Q: What does DFT (PBEsol) give for Co_Hf⁰ (next to 12 Co, 3 Cu and 1 Hf) in intermetallic Hf3Co8Cu [R3m, #160] (36-atom cell, from the pure elements)?
A: The formation enthalpy is 2.88 eV.

Q: What does HSE06 hybrid DFT give for K3B6O10Cl [R3m]?
A: The calculated largest energy gap near the Fermi level is 6.911 eV and the calculated energy gap between occupied and unoccupied states is 6.911 eV.

Q: What does r2SCAN meta-GGA give for the intermetallic NiCu3(110) surface [P4/mmm, #123] (7.1 Å film)?
A: The mean NN distance is 2.442 Å, the film thickness (nucleus to nucleus) is 5.310 Å and the minimum interatomic distance is 2.412 Å.

Q: What does DFT (PBEsol) give for the (010) surface of OsBiSe [P21/c] (16.0 Å film)?
A: The CBM depth below vacuum is 4.41 eV.

Q: What does r2SCAN meta-GGA give for a neutral Si interstitial in Ti5GeSi2 [Ama2] (32-atom cell)?
A: The greatest distance moved by any host atom is 0.148 Å.

Task: estimate the HSE06 hybrid DFT result for the Ra2GeO4(001) surface [I4/mmm, #139] (6.7 Å film).
Answer: ionization energy 3.58 eV

Task: estimate the HSE06 hybrid DFT result for V_C⁰ in ZrHfCGe [P-6m2, #187] (32-atom cell).
Answer: density of states within about 0.4 eV of the Fermi energy 0.357 states/eV per atom

Q: What does DFT (PBEsol) give for GaInAsSb [P3m1, #156]?
A: The volume per atom is 28.4 Å³ per atom.

Task: estimate the DFT (PBEsol) result for In_Sn in intermetallic Ti3Sn [Pm-3n, #223] (1 in 8).
Answer: density of states within about 0.4 eV of the Fermi energy 1.487 states/eV per atom

Task: estimate the r2SCAN meta-GGA result for intermetallic SrCa3Cu4 [P3m1, #156].
Answer: volume per atom 27.6 Å³ per atom

Task: estimate the r2SCAN meta-GGA result for the intermetallic Pt3Ni2Al(010) surface [Cmmm, #65] (11.6 Å film) (remark: doubtful).
Answer: work function 5.06 eV

Task: estimate the HSE06 hybrid DFT result for the Sn2Ge3SeTe4(010) surface [Imm2, #44] (12.0 Å film).
Answer: calculated energy gap 0.32 eV

Task: estimate the DFT-LDA result for P substituting for Te (site 5 of 5) in Zn8Se3Te5 [P3m1] (1 in 15) (remark: doubtful).
Answer: calculated largest energy gap near the Fermi level 0.257 eV

Q: What does DFT (PBEsol) give for the (101) surface of Hf4CoP [P4/mcc] (8.1 Å film)?
A: The density of states within about 0.2 eV of the Fermi energy is 0.931 states/eV per atom.

Q: What does r2SCAN+D3(BJ) give for Sn_Hf⁰ (site 2 of 2) in hafnium zirconium tin selenide (Hf2ZrSnSe8) [P2/m, #10] (24-atom cell)?
A: The density of states within about 0.4 eV of the Fermi energy is 0.187 states/eV per atom.

Q: What does r2SCAN+SOC give for Zn_Mo in alpha-molybdenum diboride [P6/mmm, #191] (1 in 8)?
A: The density of states within about 0.4 eV of the Fermi energy is 0.419 states/eV per atom.

Q: What does rVV10 give for In_Si in SiTe2 (silicon ditelluride) [C2/c, #15] (1 in 12)?
A: The ΔE_sub is -0.08 eV.

Q: What does HSE06+D3 give for a sheet of HgGaTeI [P3m1] (1 layer)?
A: The CBM effective mass is 0.14 m_e.

Task: estimate the r2SCAN0 result for zirconium nickel bismuth antimonide (Zr3Ni4Bi2Sb2) [I-42m, #121].
Answer: calculated energy gap 1.38 eV

Task: estimate the HSE06 hybrid DFT result for Cu2Sr3BaSi4O14 [Cm, #8].
Answer: calculated energy gap 3.66 eV

Task: estimate the r2SCAN meta-GGA result for a 2D sheet of cobalt nickel telluride (Co2NiTe6) [P-31m, #162] (2 layers).
Answer: work function 4.88 eV

Task: estimate the DFT (PBEsol) result for Cd substituting for Ca (site 1 of 3) in Ca6Si2O [P21/c] (1 in 24).
Answer: calculated energy gap between occupied and unoccupied states 0.039 eV

Q: What does r2SCAN meta-GGA give for intermetallic Cu3Ag3Sn2 [Pmm2, #25]?
A: The density of states within about 0.4 eV of the Fermi energy is 0.250 states/eV per atom.

Task: estimate the r2SCAN meta-GGA result for Nb_Ta (site 5 of 5) in tantalum tungsten titanium carbide (Ta5WTiC7) [R3m, #160] (5% Nb).
Answer: a 3.136 Å and mean distance between the dopant and its 6 nearest neighbours 2.241 Å

Q: What does PBEsol+DMFT give for orthorhombic NbSrO3?
A: The maximum long-time d-shell magnetic moment in the paramagnetic phase is 0.199 μ_B, the largest instantaneous d-shell magnetic moment is 1.495 μ_B and the quasiparticle mass enhancement factor m*/mb is 1.236.

Q: What does HSE06 hybrid DFT give for indium aluminum phosphide (In2AlP3) [Cmc21, #36]?
A: The calculated energy gap is 2.08 eV.

When Fe3Pt (Pm-3m) is measured, the volume is 12.97 Å³/atom (diffraction).
Q: What does DFT (PBEsol) give for intermetallic Fe3Pt [R-3m, #166]?
A: The volume per atom is 12.6 Å³ per atom.

Task: estimate the HSE06 hybrid DFT result for Ge_Si (next to 9 Ir and 1 Ni) in iridium nickel silicide (Ir3NiSi2) [Pmc21, #26] (1 in 8).
Answer: density of states within about 0.4 eV of the Fermi energy 0.399 states/eV per atom

Q: What does r2SCAN meta-GGA give for B_Si (site 1 of 4) in Ge2Si2C [Imm2, #44] (1 in 20)?
A: The a is 3.562 Å, the lattice parameter b is 3.610 Å, the unit cell dimension c is 25.86 Å, the mean distance between the dopant and its 4 nearest neighbours is 2.035 Å and the ΔV_atom/V_atom is -2.052 %.

Q: What does HSE06 hybrid DFT give for the intermetallic Ti5TaIn4(101) surface [P4/mmm, #123] (11.7 Å film)?
A: The density of states within about 0.2 eV of the Fermi energy is 0.617 states/eV per atom.

Task: estimate the r2SCAN meta-GGA result for yttrium nickel antimonide (YNi4Sb2) [P42/mnm, #136].
Answer: E_f -0.41 eV per atom

Task: estimate the HSE06 hybrid DFT result for Co substituting for Ga in Ti2GaN [P63/mmc] (1 in 8).
Answer: density of states within about 0.4 eV of the Fermi energy 0.296 states/eV per atom